Computed values

tetragonal Sc₃V₃Tl₂C₂ (space group P4̄m2) was studied in r2SCAN meta-GGA, where its calculated band gap equals 0.00 eV.
Within WC, monoclinic K₂Sb₄S₇ (space group C2/c) is found to have a calculated smallest direct gap of 1.644 eV.
A 2D sheet of BN was studied in r2SCAN+SOC, where its electron affinity equals 0.80 eV.
zinc-blende AlP (space group F4̄3m) (+1.6% biaxial strain in the (001) plane) was studied in GW (G0W0@PBE), where its calculated band gap equals 2.16 eV. In the lab, unstrained AlP (F-43m) shows a band gap of 2.45 eV (300 K, indirect).
Within revPBE, fcc Ti is found to have a volume of 17.7 Å³ per atom. Measurements on Ti (P63/mmc) find a volume of 17.66 Å³/atom (diffraction).
Within DFT (PBEsol), tetragonal YNbO₄ (space group I4̄m2) (+2.4% biaxial strain in the (100) plane, other dimensions held) is found to have an energy relative to the unstrained cell of 17.58 meV/atom and a mean in-plane stress, positive in tension of 7.953 GPa.
Within DFT (PBE), cubic NbN (space group Fm3̄m) is found to have a density of 8.283 g/cm³, a mean distance to the nearest neighbour of 2.205 Å, a lattice constant a of 4.409 Å and a mean distance from the Nb site to its 6 nearest neighbours of 2.205 Å. Experimentally, it has a density of 8.47 g/cm³ (fcc) and a = 4.382 Å (diffraction).
Within PET-OMAD-S+D3(BJ) (machine-learned potential), orthorhombic GaAl₂B₃N₆ (space group Amm2) is found to have a volume of 9.4 Å³ per atom.
Within vdW-DF2, Mg2PI (space group R3m) is found to have a volume of 32.6 Å³ per atom.
Within DFT (PBEsol), Sn3Ge (space group C2/m) (+1.5% uniaxial strain along [100]) is found to have a lattice constant a of 11.55 Å, a lattice constant b of 11.12 Å, a lattice constant c of 3.105 Å, a density of 7.138 g/cm³, a mean distance to the nearest neighbour of 2.824 Å and a shortest distance from Sn to its first shell of neighbours of 2.844 Å.
trigonal ordered W₀.₂₅Mo₀.₇₅N (space group P3̄m1) (-2.25% uniaxial strain along [0001], other dimensions held) was studied in revPBE, where its density of states within about 0.2 eV of the Fermi level equals 0.362 states/eV per atom.
tetragonal GeIn₂S₂Te₂ (space group I4̄m2) was studied in MACE-MPA-0 (machine-learned potential), where its formation energy equals -0.19 eV per atom.
Within SevenNet-0 (machine-learned potential), monoclinic TiTa₂Nb₂N₅ (space group C2/m) (+3% biaxial strain in the (010) plane, other dimensions held) is found to have an energy relative to the unstrained cell of 39.78 meV/atom and a mean in-plane stress, positive in tension of 18.15 GPa.
orthorhombic YSc₂N₃ (space group Immm) (at 4 GPa) was studied in PET-OMAD-S (machine-learned potential), where its lowest optical phonon at the zone centre (negative if imaginary) equals 198.8 cm⁻¹.
4H-ZnS (started as P63mc (form 2)) was studied in r2SCAN meta-GGA, where its energy relative to the wurtzite structure equals -1.35 meV/atom.
Within MACE-MPA-0 (machine-learned potential), trigonal PtCuAl (space group P3m1) (remark: without LO-TO splitting) is found to have a highest zone-center phonon of 335 cm⁻¹.
Within SevenNet-l3i5 (machine-learned potential), TiO2 (space group P42/nmc) (on the lattice of HfO2) is found to have a lowest optical phonon at the zone centre (negative if imaginary) of -128.5 cm⁻¹.
Within PET-OMat-S (machine-learned potential), tetragonal TaWSe₈ (space group P422) is found to have an elastic constant C11 of 43.76 GPa, an elastic constant C12 of 56.49 GPa, an elastic constant C13 of 19.77 GPa, an elastic constant C33 of 129.9 GPa and an elastic constant C44 of 20.30 GPa.
Within DFT (PBEsol), Ga2PAs (space group P3m1) (+4.5% biaxial strain in the (0001) plane, other dimensions held) is found to have an electron effective mass of 0.03 electron masses.
Within DFT (PBEsol), tetragonal Mn₂ReCSn (space group P4/mmm) (-0.5% biaxial strain in the (001) plane) is found to have a magnetic moment of 0.52 μB per atom.
monoclinic HfPtSe₄ (space group P2/m) (-0.8% biaxial strain in the (100) plane) was studied in PBE+D3(BJ), where its lattice constant a equals 5.923 Å, its lattice constant b equals 3.713 Å, its lattice constant c equals 6.061 Å, its density equals 8.596 g/cm³, its mean distance to the nearest neighbour equals 2.573 Å and its shortest distance from Pt to its first shell of neighbours equals 2.542 Å.
Within r2SCAN meta-GGA, tetragonal AlBN₂ (space group P4̄m2) (remark: doubtful) is found to have a hole mass (harmonic mean over directions) of 0.720 m_e.
Within DFT-LDA, wurtzite GaSb (remark: doubtful: the gap is so narrow that the bands may be crossed or inverted) is found to have a calculated band gap of 0.12 eV. Experimentally, GaSb (P63mc) has a band gap of 0.84 eV (nanostructure, monochromated valence EELS onset).
Within rigid-ion Morse (force field), orthorhombic MgZnGeO₄ (space group Imma) is found to have a lowest optical phonon at the zone centre (negative if imaginary) of 127.0 cm⁻¹.
Within r2SCAN meta-GGA, orthorhombic ZrCr₂Nb₂N₅ (space group Imm2) (remark: not the ground state; doubtful: it includes the strain energy of another functional's geometry) is found to have a formation energy of -1.13 eV per atom.
Within r2SCAN meta-GGA, Zn3S2Se (space group P3m1) (+3% biaxial strain in the (0001) plane) is found to have a calculated smallest direct gap of 1.945 eV.
Within SevenNet-l3i5 (machine-learned potential), tetragonal Ge₂ZrHfO₆ (space group P4/mmm) is found to have a bulk modulus of 161 GPa.
HgGaAlO4 (space group R3m) (+4.5% shear strain between [11-20] and [0001]) was studied in DFT (PBEsol) (remark: doubtful: the cells may differ in a second way, such as a distortion that only some of them made, so their differences needn't come from the stated change), where its electron effective mass equals 0.30 electron masses.
Within r2SCAN meta-GGA, cubic Laves phase CaPt₂ is found to have a volume of 18.7 Å³ per atom.
Mg5Se4Te (space group I-4m2) was studied in DFT (PBE), where its hole mass (harmonic mean over directions) equals 0.742 m_e.
monoclinic Na₄ZrCO₆ (space group C2) (+3% biaxial strain in the (010) plane) was studied in PBE0@PBE, where its calculated smallest direct gap equals 5.780 eV.
orthorhombic Mg₂Cu₂SiGeO₈ (space group Imm2) (+2.4% biaxial strain in the (100) plane) was studied in DFT (PBEsol), where its magnetic moment equals 0.14 μB per atom.